Calculated properties

## CdGeS in Imm2, orthorhombic
DFT-HSE06 results
calculated VBM–CBM gap: 0.77 eV

## CdAl2O4 in R-3, rhombohedral
DFT-HSE06 results
calculated VBM–CBM gap: 4.49 eV

## ZnSb2 in Pna21
DFT-HSE06 results
calculated VBM–CBM gap: 1.23 eV

## BiSbTe2Se in R3m, rhombohedral
DFT-HSE06 results
calculated VBM–CBM gap: 0.79 eV

## HgCdAs2P2 in Pc, monoclinic
r2SCAN+rVV10 results
calculated VBM–CBM gap: 1.18 eV

## Al4B6O15 in R3, rhombohedral
DFT-HSE06 results
calculated VBM–CBM gap: 7.76 eV

## FeSc(BO3)2 in R-3, rhombohedral
r2SCAN+U results
calculated VBM–CBM gap: 2.76 eV

## Ge4Si5O18 in C2/c, monoclinic
DFT-HSE06 results
calculated VBM–CBM gap: 5.86 eV

## SrC6Cl in P-3m1, trigonal
DFT-r2SCAN results
calculated VBM–CBM gap: 0.00 eV

## ZnCN2 in Cmc21, orthorhombic
DFT-r2SCAN results
calculated VBM–CBM gap: 3.39 eV
experiment: ZnCN2 (I-42d): band gap = 4.32 eV (indirect gap)

## HfZrN2 in R-3m, rhombohedral
DFT-HSE06 results
calculated VBM–CBM gap: 0.00 eV

## RaSnSeS2 in Pnma, orthorhombic
HSE06+D3 results
calculated VBM–CBM gap: 1.54 eV

## rhombohedral BaTiO3 in R3m, rhombohedral
TASK results
calculated VBM–CBM gap: 3.26 eV
experiment: BaTiO3 (tetragonal, P4mm): band gap = 3.2 eV (approximate)

## Sr3ZnSi2O8 in C2/c, monoclinic
DFT-HSE06 results
calculated VBM–CBM gap: 6.14 eV

## BaMgBe4 in P6/mmm, hexagonal, spin-restricted
DFT-r2SCAN results
calculated VBM–CBM gap: 0.00 eV

## Ag2BeSiS4 in I-42m, tetragonal
DFT-HSE06 results
calculated VBM–CBM gap: 2.71 eV